First-principles data

crystal  space group  case  method  remark  result  measured
Ni-Ir compound Ni₃Ir  #59  -  r2SCAN + SOC  -  magnetic anisotropy constant 7.16 MJ/m³; magnetic anisotropy energy 0.52 meV per magnetic atom; magnetic anisotropy field 21 T; magnetic hardness parameter 3.47; bound on the energy product 148 kJ/m³  -
Mo-Pd-Au compound MoPd₄Au  #47  -  r2SCAN  -  field gradient's asymmetry (Mo) 0.15; field gradient Vzz (Au) 2.45 ×10²¹ V/m²; field gradient's asymmetry (Au) 0.10  -
KPtPaS₃ (potassium platinum protactinium sulfide)  #63  -  r2SCAN shifted to the HSE06 gap  -  direct absorption at 589 nm 8.9 per μm  -
Ge4As2Te7  R-3m  holes  r2SCAN + SOC  The undoped crystal's own electrons and holes change the coefficient by 10 μV/K or more up to 10¹⁸ per cm³ at 300 K, up to 10¹⁹ at 600 K and up to 10²⁰ at 900 K, and the second set's often at heavier doping and lower temperature too. Those values hang on the gap, and on giving electrons and holes the same relaxation time. r2SCAN can close a real gap  highest power factor over relaxation time (with a coefficient of at least 100 microvolt per K, 300 K) 22 ×10¹⁰ W/(m K² s)  -
a-TiO (atomic ratio Ti:O = 33.3:66.7)  -  interstitial Pt (Ptᵢ), ⟨…⟩ over sites  HSE06  this method missed its lab check; a learned potential made the glass; often inside a band  vertical level above valence band (charge +3 to +4) 0.07 eV; vertical level below conduction band (charge +3 to +4) 4.17 eV  -
Sc3ZrCu4  P4/mmm  -  r2SCAN  -  Curie temperature 152 K  -
BC₃Lu₃  #63  n-type conduction  r2SCAN + SOC  The undoped crystal's own electrons and holes change the coefficient by 10 μV/K or more up to 10²¹ per cm³ at 300 K, up to 10²¹ at 600 K and up to 10²¹ at 900 K, and the second set's often at heavier doping and lower temperature too. Those values hang on the overlap, and on giving electrons and holes the same relaxation time. r2SCAN can close a real gap  Seebeck coefficient at 900 K (doping 1e+20 per cm³) -7 μV/K; Seebeck coefficient at 900 K (doping 1e+21 per cm³) -14 μV/K  -
Ba12IrPd6  R-3  193Ir Mössbauer spectrum  r2SCAN  -  quadrupole splitting (Ir) -1.27 mm/s; field gradient Vzz (Ir) -8.26 ×10²¹ V/m²; field gradient's asymmetry (Ir) 0.00  -
SSb₂Te₂  #166  n-type conduction  HSE06 + SOC  -  highest power factor over relaxation time (300 K) 3.4 ×10¹⁰ W/(m K² s); highest power factor over relaxation time (600 K) 18 ×10¹⁰ W/(m K² s); highest power factor over relaxation time (900 K) 43 ×10¹⁰ W/(m K² s)  -
V-Rh-Pt compound V₃Rh₄Pt  #51  -  r2SCAN  -  field gradient Vzz (Pt) -9.39 ×10²¹ V/m²; field gradient's asymmetry (Pt) 0.13  -
CrSb₂Se₆Tl₃  #12  -  r2SCAN + SOC  -  magnetic anisotropy energy 0.0015 meV per magnetic atom  -
AsAuLa₄S₂  #10  -  r2SCAN+rVV10  -  field gradient Vzz (Au) -13.1 ×10²¹ V/m²; field gradient's asymmetry (Au) 0.33; quadrupole coupling size (Au) 173 MHz; highest NQR line (Au) 87.8 MHz  -
DyVO4  I41/amd  on the r2SCAN structure  G0W0@HSE06  4f levels left out  theoretical least direct gap 5.25 eV  band gap 3.65 eV (powder, diffuse reflectance)
Sr-Ca-Au compound Sr₂CaAu₂  #127  197Au Mössbauer effect  r2SCAN  -  quadrupole splitting (Au) 0.81 mm/s; field gradient Vzz (Au) 6.98 ×10²¹ V/m²; field gradient's asymmetry (Au) 0.79  -
LiTcO₄·3H₂O  #186  mobile holes (h⁺)  HSE06 + SOC  The holes are so heavy that they may hop rather than move in bands, which the calculation assumes  Seebeck coefficient at 600 K (doping 1e+18 per cm³) 870 μV/K; Seebeck coefficient at 600 K (doping 1e+19 per cm³) 671 μV/K; Seebeck coefficient at 600 K (doping 1e+20 per cm³) 472 μV/K; Seebeck coefficient at 600 K (doping 1e+21 per cm³) 270 μV/K  -
Co₂NiO₄Si  #8  -  r2SCAN+U  -  rms displacement at 298 K (Si, a) 0.082 Å; rms displacement at 298 K (Si, b) 0.066 Å; rms displacement at 298 K (Si, c) 0.070 Å; rms displacement at 298 K (O, a) 0.093 Å; rms displacement at 298 K (O, b) 0.081 Å; rms displacement at 298 K (O, c) 0.085 Å  -